DFT results

## LiMnF3 (R-3), -1.5% biaxial strain in the (11-20) plane
DFT-PBEsol results
volume per atom: 11 Å3/atom

## ordered Cd0.25Hg0.75Br2 (P-42m), under biaxial strain of +2% in the (001) plane
PBE+D3(BJ) results
volume per atom: 33 Å3/atom

## CuAu-ordered GaAlAs2 (P-4m2), -1% biaxial strain in the (001) plane
PET-OMAD-S (machine-learned potential) results
volume per atom: 23 Å3/atom

## ordered In0.25Ga0.75BO3 (R32), under biaxial strain of -0.8% in the (0001) plane
MACE-MPA-0+D3(BJ) (machine-learned potential) results
volume per atom: 10 Å3/atom

## HfO2 (Pca21), under uniaxial strain of +0.5% in the [100] direction
DFT-PBE results
volume per atom: 11 Å3/atom
lab value: unstrained HfO2 (P21/c): volume 11.53 Å³/atom (diffraction)

## In5AlN6 (R3)
DFT-PBE results
volume per atom: 15 Å3/atom

## SrZnTaO4 (I4mm)
DFT-r2SCAN results
volume per atom: 14 Å3/atom

## AgCuAu2Sn2 (Cmcm)
DFT-PBEsol results
volume per atom: 19 Å3/atom

## WSe3 (P4/nmm)
DFT-PBE results
volume per atom: 38 Å3/atom

## Li2BiNbSe6 (P4/m), pressurized to 1 GPa
DFT-PBEsol results
volume per atom: 25 Å3/atom

## Sr2ZrSnO6 (I4/m)
DFT-PBEsol results
volume per atom: 13 Å3/atom

## ordered Hf0.25Zr0.75O2 (Cm)
DFT-PBEsol results
volume per atom: 15 Å3/atom

## ordered Ga0.5Al0.5P0.5Sb0.5 (Pmm2), under biaxial strain of +2% in the (010) plane
DFT (LDA) results
volume per atom: 24 Å3/atom

## ordered In0.75Al0.25N (P3m1)
PET-OMat-S (machine-learned potential) results
volume per atom: 15 Å3/atom

## Ag2I3 (R-3c), pressurized to 4.5 GPa
PET-MAD-S 1.6 (machine-learned potential) results
volume per atom: 29 Å3/atom

## HfSnSe4 (Cm)
DFT-r2SCAN results
volume per atom: 30 Å3/atom

## CoPtNi2Si4 (Pm), under biaxial strain of +2% in the (010) plane
DFT-PBE results
volume per atom: 13 Å3/atom

## Zr2TlC MAX phase, under biaxial strain of -3% in the (11-20) plane
PET-OMAD-S (machine-learned potential) results
volume per atom: 17 Å3/atom

## GeF2 (P42/mnm)
rev-vdW-DF2 results
volume per atom: 16 Å3/atom
lab value: GeF2 (P212121): volume 16.73 Å³/atom (diffraction)

## δ-AuSn (P63/mmc)
PET-MAD-S 1.6 (machine-learned potential) results
volume per atom: 23 Å3/atom
lab value: volume 22.35 Å³/atom (diffraction)

## ordered Cd0.5Zn0.5S (P3m1)
DFT (LDA) results
volume per atom: 21 Å3/atom

## W6PdZn (P4/mmm), under uniaxial strain of -0.8% in the [110] direction
PET-OMAD-S (machine-learned potential) results
volume per atom: 15 Å3/atom

## Hf3BC2 (I4/mmm), at 16 GPa
DFT-PBE results
volume per atom: 12 Å3/atom

## ordered In0.5Ga0.5Se (P4/mmm)
RPBE results
volume per atom: 25 Å3/atom